EuBi2O4Cl (P4/mmm): theory against experiment

### Lattice constant a
| source | value | notes |
|---|---|---|
| PBE | 3.929 Å | calculated |
| PBEsol | 3.872 Å | calculated |
| lab | 3.881 Å | diffraction |

### Volume
| source | value | notes |
|---|---|---|
| r2SCAN+rVV10 | 16.77 Å³/atom | calculated |
| r2SCAN | 17.09 Å³/atom | calculated |
| PBE | 17.67 Å³/atom | calculated |
| MACE-MPA-0 (machine-learned potential) | 17.83 Å³/atom | calculated |
| lab | 16.82 Å³/atom | diffraction |

### Lattice constant c
| source | value | notes |
|---|---|---|
| PBEsol | 8.9 Å | calculated |
| PBE | 9.154 Å | calculated |
| lab | 8.933 Å | diffraction |